DFT results

HfTe2 in P63mc, sheet, 2 layers / vdW-DF-C09 / electronic density of states near the Fermi level (within about 0.2 eV): 0.273 states/eV per atom
YNi₂B₂C in I4/mmm, (100) surface plane, 7.1 Å slab / RPBE / electronic density of states near the Fermi level (within about 0.2 eV): 0.502 states/eV per atom
CaGe in Cmcm / DFT (LDA) / electronic density of states near the Fermi level (within about 0.2 eV): 0.437 states/eV per atom
face-centered cubic Rh, (311) surface plane, 6.8 Å slab / DFT-PBE / electronic density of states near the Fermi level (within about 0.2 eV): 1.687 states/eV per atom
Zr3CN2 in I4/mmm, (001) surface, 13.8 Å film / DFT-PBEsol / electronic density of states near the Fermi level (within about 0.2 eV): 0.265 states/eV per atom
MgSb2 in P21/m, (010) surface, 6.0 Å film / DFT-PBEsol / electronic density of states near the Fermi level (within about 0.2 eV): 0.349 states/eV per atom
D019 Fe₃Ga in P6₃/mmc / DFT (r2SCAN) / electronic density of states near the Fermi level (within about 0.2 eV): 0.503 states/eV per atom / spin polarisation in the vicinity of the Fermi level: -34.68 % / maximum atom-resolved spin moment: 2.468 μB [lab value: Fe3Ga (Fm-3m): ordered moment = 2.5 μB (for Fe)]
AgSiF₆ in P1̄, 2D slab, layer count 1 / PBE+D3(BJ) / electronic density of states near the Fermi level (within about 0.2 eV): 0.646 states/eV per atom
ZrTiN₂ in Pmmn, (010) surface plane, 8.8 Å slab / WC / electronic density of states near the Fermi level (within about 0.2 eV): 0.420 states/eV per atom
NbVN₂ in P6̄m2, (112̄0) surface plane, 7.2 Å slab / DFT-PBE / electronic density of states near the Fermi level (within about 0.2 eV): 0.681 states/eV per atom
TiSSe in P3m1, sheet, 1 layer / DFT (LDA) / electronic density of states near the Fermi level (within about 0.2 eV): 0.269 states/eV per atom
HfIr3, (111) film, about 9 Å thick / DFT-PBEsol / electronic density of states near the Fermi level (within about 0.2 eV): 1.073 states/eV per atom
WMoN₂ in Imm2, (100) surface plane, 5.7 Å slab / DFT-PBEsol / electronic density of states near the Fermi level (within about 0.2 eV): 0.395 states/eV per atom
MnNiAlSi in F4̄3m, (110) surface plane, 8.0 Å slab / DFT-PBE / electronic density of states near the Fermi level (within about 0.2 eV): 0.394 states/eV per atom / spin polarisation in the vicinity of the Fermi level: 4.05 % / maximum atom-resolved spin moment: 3.042 μB
Ni₂GeSi in P2₁/m, (010) surface plane, 6.8 Å slab / DFT-PBE / electronic density of states near the Fermi level (within about 0.2 eV): 0.443 states/eV per atom
IrCu₃Al₅ in Imm2, (010) surface plane, 13.0 Å slab / DFT-PBE (remark: doubtful: the k-mesh, or the interpolation on it, may be too coarse) / electronic density of states near the Fermi level (within about 0.2 eV): 0.334 states/eV per atom
HfZrSe₆ in Pm, 2D slab, layer count 2 / PBE+D3(BJ) (remark: doubtful) / electronic density of states near the Fermi level (within about 0.2 eV): 0.142 states/eV per atom
Ti, (101̄0)-oriented film, thickness ≈ 11 Å, Ta substituted for the outermost Ti / WC / electronic density of states near the Fermi level (within about 0.2 eV): 1.284 states/eV per atom
HfZrN₂ in P6̄m2, (112̄0) surface plane, 7.9 Å slab / DFT-PBE / electronic density of states near the Fermi level (within about 0.2 eV): 0.538 states/eV per atom
HfTaN₂ in P6̄m2, (112̄0) surface plane, 6.0 Å slab / DFT (LDA) / electronic density of states near the Fermi level (within about 0.2 eV): 0.431 states/eV per atom
Hf₂CrN₃ in P3̄m1, (101̄0) surface plane, 11.0 Å slab / DFT-PBE / electronic density of states near the Fermi level (within about 0.2 eV): 0.389 states/eV per atom / spin polarisation in the vicinity of the Fermi level: 7.08 % / maximum atom-resolved spin moment: 1.974 μB
NbMoWS₆ in P1 / DFT-PBEsol / electronic density of states near the Fermi level (within about 0.2 eV): 0.352 states/eV per atom
L10 MgIn / PW91 / electronic density of states near the Fermi level (within about 0.2 eV): 0.406 states/eV per atom / mean Fermi velocity ⟨vF⟩: 12.53 10⁵ m/s
CoPtSi₄ in P4/mmm, (101) surface plane, 12.8 Å slab / DFT (LDA) / electronic density of states near the Fermi level (within about 0.2 eV): 0.266 states/eV per atom
body-centered tetragonal In, (101) surface plane, 13.5 Å slab / DFT-PBEsol (remark: doubtful) / electronic density of states near the Fermi level (within about 0.2 eV): 0.419 states/eV per atom
HfTiGe₂Si₂ in F222, (110) surface plane, 6.5 Å slab / DFT-PBEsol / electronic density of states near the Fermi level (within about 0.2 eV): 0.479 states/eV per atom
Cu in Fm-3m, (001) surface, 10.9 Å film / DFT (r2SCAN) / electronic density of states near the Fermi level (within about 0.2 eV): 0.278 states/eV per atom
TaVN2 in Imm2, (100) surface, 7.2 Å film / DFT-PBE / electronic density of states near the Fermi level (within about 0.2 eV): 0.701 states/eV per atom
HfIrSi2 in Pmn21 / revPBE / electronic density of states near the Fermi level (within about 0.2 eV): 0.396 states/eV per atom
HfZr₂CN₂ in Immm, (001) surface plane, 9.8 Å slab / r2SCAN+rVV10 / electronic density of states near the Fermi level (within about 0.2 eV): 0.378 states/eV per atom
PtNiGeSi in Pmn2₁ / DFT-PBE / electronic density of states near the Fermi level (within about 0.2 eV): 0.267 states/eV per atom
RhPb₂ in I4/mcm, (101) surface plane, 6.6 Å slab / DFT (r2SCAN) / electronic density of states near the Fermi level (within about 0.2 eV): 0.531 states/eV per atom